First-principles data

PBEsol run on Na4SrP2 in R-3m (remark: without LO-TO splitting) finished: highest zone-center phonon = 258 cm⁻¹
r2SCAN run on Ag2PtF6 in R-3, +2.25% shear strain between [1-100] and [0001] (remark: without LO-TO splitting) finished: highest zone-center phonon = 573 cm⁻¹
optB88-vdW run on monoclinic tungsten pentafluoride in C2/c, #15, +2.4% biaxial strain in the (001) plane (remark: without LO-TO splitting) finished: highest zone-center phonon = 703 cm⁻¹; vs measured: unstrained WF5 (C2/m): highest zone-centre phonon 751 cm⁻¹ (powder, 295 K, ATR infrared spectroscopy)
PBEsol run on rock-salt BaTe in Fm-3m, -0.75% biaxial strain in the (001) plane (remark: without LO-TO splitting) finished: highest zone-center phonon = 101 cm⁻¹
PBEsol run on tetragonal hafnium zirconium nitride (HfZrN2) in P4/mmm, #123 (remark: without LO-TO splitting) finished: highest zone-center phonon = 519 cm⁻¹
PBEsol run on rhombohedral magnesium mercury zinc sulfide (MgHg2ZnS4) in R3m, #160 (remark: without LO-TO splitting) finished: highest zone-center phonon = 363 cm⁻¹
PBEsol run on orthorhombic niobium tungsten molybdenum carbide (NbWMoC3) in Amm2, #38 (remark: without LO-TO splitting) finished: highest zone-center phonon = 652 cm⁻¹
r2SCAN run on orthorhombic MoCo intermetallic in Pmma, #51 (remark: without LO-TO splitting) finished: highest zone-center phonon = 259 cm⁻¹
PBEsol run on Y2NiCuC in P4/mmm (remark: without LO-TO splitting) finished: highest zone-center phonon = 825 cm⁻¹
HISS run on orthorhombic calcium lead antimonide (Ca2PbSb2) in Immm, #71 (remark: without LO-TO splitting) finished: highest zone-center phonon = 188 cm⁻¹
r2SCAN run on B2 TiCo in Pm-3m, +6.75% shear strain between [001] and [110] (remark: without LO-TO splitting) finished: highest zone-center phonon = 265 cm⁻¹
PBEsol run on trigonal calcium magnesium phosphide (CaMg2P2) in P-3m1, #164 (remark: without LO-TO splitting) finished: highest zone-center phonon = 327 cm⁻¹
HSE06 run on orthorhombic TaPd2 intermetallic in Immm, #71, -2.25% uniaxial strain along [001], other dimensions held (remark: without LO-TO splitting) finished: highest zone-center phonon = 225 cm⁻¹
r2SCAN run on K2NiF4-type dicalcium silicate in I4/mmm, #139, +1% biaxial strain in the (100) plane (remark: without LO-TO splitting) finished: highest zone-center phonon = 762 cm⁻¹
PET-OMat-S (machine-learned potential) run on cubic Ta3CrRu4 intermetallic in Im-3m, #229, on the lattice of V3CrRu4 (remark: without LO-TO splitting) finished: highest zone-center phonon = 299 cm⁻¹
CHGNet 0.3.0 (machine-learned potential) run on rhombohedral titanium niobium molybdenum oxide (TiNbMo2O6) in R3, #146 (remark: doubtful: it relaxed to a cell whose proportions differ from the given one's by over 8%; without LO-TO splitting) finished: highest zone-center phonon = 569 cm⁻¹